## AgCNS [C2/c]
DFT-r2SCAN results
unit-cell edge length a: 8.667 angstrom
lattice parameter b: 8.094 angstrom
unit cell dimension c: 8.149 angstrom
crystallographic density Dx: 3.866 g/cm3
mean distance to the closest neighbouring atom: 1.525 angstrom
angle between the a and c axes of the conventional cell: 94.01 °
expt.: a = 8.792, b = 7.998, c = 8.207 Å (293 K, X-ray diffraction, on the paper's own axes), density 3.746 g/cm³

## Ta₂VTiHfC₅ [Pm, no. 6]
DFT-r2SCAN results
unit-cell edge length a: 5.426 angstrom
lattice parameter b: 3.131 angstrom
unit cell dimension c: 12.83 angstrom
crystallographic density Dx: 10.77 g/cm3
mean distance to the closest neighbouring atom: 2.170 angstrom
angle between the a and c axes of the conventional cell: 98.14 °

## intermetallic Ba₃Sc₂Bi₄ [C2/m, no. 12], -0.75% biaxial strain parallel to (100)
DFT-r2SCAN results
unit-cell edge length a: 15.85 angstrom
lattice parameter b: 4.916 angstrom
unit cell dimension c: 10.72 angstrom
crystallographic density Dx: 6.272 g/cm3
mean distance to the closest neighbouring atom: 3.073 angstrom
shortest center-to-vertex distance in the Sc coordination polyhedron: 2.795 angstrom

## Pt₃SSe₃Te₂ [Cm, no. 8]
rev-vdW-DF2 results
unit-cell edge length a: 12.03 angstrom
lattice parameter b: 3.855 angstrom
unit cell dimension c: 8.453 angstrom
crystallographic density Dx: 9.427 g/cm3
mean distance to the closest neighbouring atom: 2.544 angstrom
angle between the a and c axes of the conventional cell: 94.51 °

## Sr2CuZn2Sb3 [P63/mmc]
DFT-r2SCAN results
unit-cell edge length a: 4.520 angstrom
unit cell dimension c: 24.30 angstrom
crystallographic density Dx: 5.676 g/cm3
mean distance to the closest neighbouring atom: 2.843 angstrom
shortest center-to-vertex distance in the Zn coordination polyhedron: 2.710 angstrom
d_max from Zn to its first coordination shell: 2.787 angstrom

## Ge₃Si₄C₃ [R3m, no. 160]
DFT-r2SCAN results
unit-cell edge length a: 3.150 angstrom
unit cell dimension c: 50.97 angstrom
crystallographic density Dx: 4.167 g/cm3
mean distance to the closest neighbouring atom: 2.045 angstrom

## K3AlF6 [I4/m]
DFT-HSE06 results
unit-cell edge length a: 6.015 angstrom
unit cell dimension c: 8.720 angstrom
crystallographic density Dx: 2.718 g/cm3
mean distance to the closest neighbouring atom: 2.074 angstrom

## CaBaNH [P6₃mc, no. 186], -1.2% uniaxial strain parallel to [0001]
DFT-HSE06 results
unit-cell edge length a: 4.302 angstrom
unit cell dimension c: 9.566 angstrom
crystallographic density Dx: 4.168 g/cm3
mean distance to the closest neighbouring atom: 2.413 angstrom
shortest center-to-vertex distance in the Ba coordination polyhedron: 2.493 angstrom
⟨ε⊥⟩: 0.176 %

## intermetallic MgNi₈ [I4/mmm, no. 139], spins antiparallel between neighbouring (001) planes
DFT-PBEsol results
unit-cell edge length a: 7.461 angstrom
unit cell dimension c: 3.512 angstrom
crystallographic density Dx: 8.389 g/cm3
mean distance to the closest neighbouring atom: 2.420 angstrom

## aluminum selenide (AlSe₂) [P1, no. 1]
r²SCAN+D3(BJ) results
unit-cell edge length a: 3.842 angstrom
lattice parameter b: 6.008 angstrom
unit cell dimension c: 6.899 angstrom
crystallographic density Dx: 4.151 g/cm3
mean distance to the closest neighbouring atom: 2.371 angstrom
d_min(Al–any atom): 2.317 angstrom

## beta-gallium selenide, -1% uniaxial strain parallel to [0001]
HSE06+D3 results
unit-cell edge length a: 3.762 angstrom
unit cell dimension c: 16.22 angstrom
crystallographic density Dx: 4.967 g/cm3
mean distance to the closest neighbouring atom: 2.452 angstrom
shortest center-to-vertex distance in the Ga coordination polyhedron: 2.446 angstrom
d_max from Ga to its first coordination shell: 2.457 angstrom
expt.: unstrained GaSe (P63/mmc): a = 3.75, c = 15.92 Å (diffraction); unstrained GaSe (hexagonal, P63/mmc): density 5.03 g/cm³

## intermetallic CoAl₃ [P6₃/mmc, no. 194], +0.75% uniaxial strain parallel to [0001]
DFT-r2SCAN results
unit-cell edge length a: 4.112 angstrom
unit cell dimension c: 7.557 angstrom
crystallographic density Dx: 4.197 g/cm3
mean distance to the closest neighbouring atom: 2.425 angstrom
shortest center-to-vertex distance in the Al coordination polyhedron: 2.374 angstrom
d_max from Al to its first coordination shell: 2.708 angstrom

## ordered Hf₀.₂₅Zr₀.₅Ti₀.₂₅O₂ [C222, no. 21], +3% biaxial strain parallel to (010)
DFT-PBEsol results
unit-cell edge length a: 5.723 angstrom
lattice parameter b: 10.01 angstrom
unit cell dimension c: 5.730 angstrom
crystallographic density Dx: 5.430 g/cm3
mean distance to the closest neighbouring atom: 2.025 angstrom
shortest center-to-vertex distance in the O coordination polyhedron: 1.981 angstrom

## Nb₉AsO₂₅ [P4/n, no. 85]
DFT-HSE06 results
unit-cell edge length a: 15.69 angstrom
unit cell dimension c: 3.814 angstrom
crystallographic density Dx: 4.636 g/cm3
mean distance to the closest neighbouring atom: 1.821 angstrom
shortest center-to-vertex distance in the Nb coordination polyhedron: 1.770 angstrom
d_max from Nb to its first coordination shell: 2.310 angstrom

## SrTiV2O8 [P-3m1], +1.2% biaxial strain in the (11-20) plane
DFT-HSE06 results
unit-cell edge length a: 5.526 angstrom
unit cell dimension c: 6.810 angstrom
crystallographic density Dx: 3.405 g/cm3
mean distance to the closest neighbouring atom: 1.788 angstrom
shortest center-to-vertex distance in the V coordination polyhedron: 1.627 angstrom
d_max from V to its first coordination shell: 1.730 angstrom

## intermetallic HfAuZn₄ [P6/mmm, no. 191], -0.8% uniaxial strain parallel to [0001]
DFT-r2SCAN results
unit-cell edge length a: 4.316 angstrom
unit cell dimension c: 5.832 angstrom
crystallographic density Dx: 11.24 g/cm3
mean distance to the closest neighbouring atom: 2.624 angstrom
shortest center-to-vertex distance in the Zn coordination polyhedron: 2.492 angstrom
d_max from Zn to its first coordination shell: 2.492 angstrom